{"formula": "Sb4Te2Se", "sg": "R-3m", "xc": "DFT-r2SCAN", "volume [Å³/atom]": 32.4}
{"formula": "Cu2HgSiTe2Se2", "sg": "#42", "xc": "r²SCAN+rVV10", "net moment [μB/atom]": 0.00}
{"formula": "MgHgSe2", "sg": "#122", "case": "neutral Se vacancy (V_Se)", "xc": "r²SCAN+rVV10", "change of the net moment by a vacancy [μB]": 0.00}
{"formula": "Te2SeO7", "sg": "Pmn21", "xc": "DFT-r2SCAN", "density [g/cm³]": 4.73, "energy above competing phases [meV/atom]": 23, "cohesive energy [eV/atom]": 3.58, "measured": "density 4.82 g/cm³ (directly measured density, not X-ray)"}
{"formula": "CsNb6S8", "sg": "#147", "xc": "DFT-r2SCAN", "energy of formation [eV/atom]": -1.36}
{"formula": "Zn2InGaO5", "sg": "#194", "xc": "DFT-r2SCAN", "electronic permittivity by r2SCAN": 4.08}
{"formula": "La3YO6", "sg": "R-3", "xc": "r²SCAN, averaged at 300 K, over all directions", "mean hole mass [mₑ]": 7.79}
{"formula": "Ti2N", "sg": "P4/nmm", "xc": "DFT-r2SCAN", "volume [Å³/atom]": 12.2, "measured": "Ti2N (I41/amd): volume 12.58 Å³/atom (diffraction)"}
{"formula": "Ba2TiO4", "sg": "#139", "xc": "r²SCAN+rVV10", "energy of formation [eV/atom]": -3.36, "measured": "Ba2TiO4 (P21/c): formation enthalpy -2243 kJ/mol"}
{"formula": "Pd2TiIn", "sg": "Fm-3m", "xc": "DFT-r2SCAN", "net moment [μB/atom]": 0.00}
{"formula": "Mg2CdWO6", "sg": "R3", "xc": "an optimally tuned hybrid with spin-orbit coupling", "theoretical band gap [eV]": 4.92}
{"formula": "Sc2O (1 0 0) surface", "sg": "#141", "xc": "DFT-r2SCAN", "work function [eV]": 2.65}
{"formula": "Sr3PbMgO6", "sg": "#167", "case": "nonmagnetic calculation", "xc": "DFT-r2SCAN", "energy of formation [eV/atom]": -2.44}
{"formula": "ZrNiP2", "sg": "#129", "xc": "DFT-r2SCAN", "net moment [μB/atom]": 0.00}
{"formula": "AuCdSb (2 1 0) surface", "sg": "#216", "xc": "DFT-r2SCAN", "surface energy [J/m2]": 0.55}
{"formula": "TaNb6Au", "sg": "#200", "xc": "DFT-r2SCAN", "energy of formation [eV/atom]": -0.08}
{"formula": "K2SO3", "sg": "P-3m1", "xc": "DFT-HSE06", "theoretical least direct gap [eV]": 6.37, "density [g/cm³]": 2.41, "energy above competing phases [meV/atom]": 89}
{"formula": "Sr5Bi2O2", "sg": "P4/mmm", "xc": "DFT-r2SCAN", "bulk modulus [GPa]": 46}
{"formula": "cubic Y2O3", "sg": "#206", "xc": "r²SCAN+U", "energy of formation [eV/atom]": -3.96, "measured": "formation enthalpy -1905.3 kJ/mol (298 K)"}
{"formula": "Sr2Ga2O5", "sg": "#61", "xc": "DD-r²SCANH with spin-orbit coupling", "theoretical band gap [eV]": 6.35}
{"formula": "CdZn3Te4", "sg": "I-42m", "xc": "r²SCAN+rVV10", "bulk modulus [GPa]": 50}
{"formula": "BaSrLaBiO6", "sg": "#7", "xc": "DFT-HSE06", "energy of formation [eV/atom]": -2.39}
{"formula": "OsSi2", "sg": "#64", "xc": "derived from HSE06, and from the study of doping limits (r²SCAN, against HSE06's band edges)", "span between the two doping limits [eV]": 1.98}
{"formula": "3R-CuAlO2", "xc": "r²SCAN+rVV10", "density [g/cm³]": 5.18, "energy above competing phases [meV/atom]": -20, "cohesive energy [eV/atom]": 5.72, "measured": "density 5.104 g/cm³ (rhombohedral, X-ray)"}
{"formula": "Mg3PdCu", "sg": "#63", "xc": "r²SCAN+rVV10", "bulk modulus [GPa]": 70}
{"formula": "Y3Al4", "sg": "Cmcm", "xc": "DFT-r2SCAN", "density [g/cm³]": 3.78, "energy above competing phases [meV/atom]": 57, "cohesive energy [eV/atom]": 4.29, "states at Fermi level [per eV per atom]": 0.70}
{"formula": "RbGaO2", "sg": "#61", "xc": "DFT-HSE06", "energy of formation [eV/atom]": -1.87}
{"formula": "Mg7Cd", "sg": "#187", "xc": "DFT-r2SCAN", "shear modulus [GPa]": 24, "Young's modulus [GPa]": 61}
{"formula": "Sc16Co24Ir7Pd", "sg": "#12", "xc": "DFT-r2SCAN", "volume [Å³/atom]": 14.4}
{"formula": "NdSb", "sg": "Fm-3m", "xc": "DFT-r2SCAN", "volume [Å³/atom]": 32.8, "measured": "volume 31.54 Å³/atom (diffraction)"}
{"formula": "Sc5Pb3", "sg": "#193", "case": "nonmagnetic calculation", "xc": "DFT-r2SCAN", "volume [Å³/atom]": 24.2, "measured": "Sc5Pb3 (P63/mcm): volume 23.90 Å³/atom (diffraction)"}
{"formula": "Sr2CuF6 (1 0 0) surface", "sg": "#64", "xc": "r²SCAN+U+rVV10", "remark": "may be polar", "surface energy [J/m2]": 2.20}